r²SCAN run on TiTaAl6 (space group P4/mmm) finished: lattice constant a = 3.823 Å, cell length c = 8.554 Å
PBEsol run on Mg3ZnO4 (space group Cmmm), neutral zinc monovacancy (V_Zn), in-plane biaxial strain of -1%, (001) orientation (pseudocubic {110}), 32-atom simulation cell finished: theoretical maximum gap around the Fermi energy = 3.634 eV, theoretical occupied-unoccupied gap = 0.000 eV
HSE06 run on tetragonal thallium monosulfide (space group I4/mcm) finished: theoretical VBM–CBM gap = 1.31 eV; vs expt.: band gap 0.96 eV (single crystal, thermal gap from intrinsic conductivity normal to the cleavage plane)
r²SCAN run on Ca3AsBr3 (space group Pm-3m) finished: E_form = -2.13 eV/atom
PBE run on BST 50/50 (space group R3m), antimony at the titanium position (Sb_Ti) (site 1 of 2), 1 in every 6 substituted finished: theoretical maximum gap around the Fermi energy = 2.224 eV, theoretical occupied-unoccupied gap = 0.000 eV; vs expt.: Ba0.5Sr0.5TiO3 (alloy, Pm-3m): optical gap 3.96 eV (film)
PET-OMAD-S (machine-learned potential) run on TaNbCN (space group R3m), neutral carbon monovacancy (V_C), 28-site supercell, all Δμ = 0 relative to the elemental phases finished: ΔEf = 0.84 eV
PBE run on Cd4TeSe3 (space group P-43m) finished: Debye temperature from elastic constants = 174.2 K
LDA run on TaNbBi2 (space group Imm2), (010) surface, 5.8 Å film finished: vacuum work function = 4.28 eV
BLYP run on Li2AgIn (space group F-43m), neutral silver antisite on the lithium site (Ag_Li) (next to 4 Ag and 4 Li), 32 atoms/cell finished: N(E) within ~0.4 eV of EF = 0.333 states/eV per atom
rev-vdW-DF2 run on RhAl3 (space group P4/mmm), gold at the rhodium position (Au_Rh), 1 in every 8 substituted finished: N(E) within ~0.4 eV of EF = 0.404 states/eV per atom
revPBE run on HfCuGe (space group I4/mmm), (0 0 1) surface, film 13.3 angstroms in thickness (remark: doubtful: it includes the strain energy of another functional's geometry) finished: specific surface energy = 1.69 J/m²
PBE+D3(BJ) run on LiAuAsCl (space group Pmmn), (010) surface, 7.1 Å film (remark: doubtful) finished: N(E) within ~0.2 eV of EF = 0.296 states/eV per atom